First-principles data

## O9P2Ti2 (P2_1/c), ε_[010] = -1.6%, uniaxial
LDA results
calculated smallest direct gap: 3.100 eV

## calcium zirconate (Cmcm)
MACE-MPA-0+D3(BJ) (machine-learned potential) results
volume: 13.3 Å³/atom
experiment: CaZrO3 (Pm-3m): volume 12.99 Å³/atom (diffraction)

## AsBrCl2Zn3 (Pm)
PBEsol results
density: 3.822 g/cm³
mean distance to the nearest neighbour: 2.363 Å
lattice constant a: 6.502 Å
lattice constant b: 4.052 Å
lattice constant c: 6.963 Å
β of the conventional cell: 92.24 °

## CoAu4Ni2Cu (P4mm)
optB86b-vdW results
net moment: 0.26 μB/atom

## C4H5IN2O (P-1)
r²SCAN+D3(BJ) results
longest distance from I to its first shell of neighbours: 2.058 Å

## NaNbO6PbSr (F-43m)
mBJ results
calculated smallest direct gap: 2.713 eV

## AsBa2F2PRu2 (Imma), [100]–[001] shear strain: +3%
r²SCAN results
energy relative to the unstrained cell: 2.158 meV/atom
shear stress: 1.154 GPa

## YScO4 (Cm)
AM05 results
hole mass (harmonic mean over directions): 1.889 m_e

## C3NbTi2W (Cm), +2.4% (001) biaxial strain, out-of-plane dimension fixed
PBEsol results
energy relative to the unstrained cell: 20.99 meV/atom
mean in-plane stress, positive in tension: 11.75 GPa

## Ti2Ag (Fmmm)
v2-sregTM results
density of states within about 0.4 eV of the Fermi level: 0.769 states/eV per atom

## Br5Cs2Ir (P4/mmm)
PBEsol results
energy of formation: -1.15 eV/atom

## Co2LaNSi (Cmcm), lattice fixed to that of LaMn2SiN
PBEsol results
reflectance at 589 nm: 52.53 %
refractive index at 589 nm: 2.790
extinction coefficient at 589 nm: 3.024
refractive index at 193 nm: 1.799
extinction coefficient at 193 nm: 1.717

## GaMo (Pnma)
PBEsol+DMFT results
calculated band gap: 0.00 eV

## KNaCdSnS4 (I-4)
PET-OMat-S (machine-learned potential) results
lowest optical phonon at the zone centre (negative if imaginary): 65.29 cm⁻¹

## AlCa2NbO6 (Fm-3m)
PBEsol results
volume: 11.2 Å³/atom

## titanium oxyfluoride (P4/mmm)
PBEsol results
bulk modulus: 140 GPa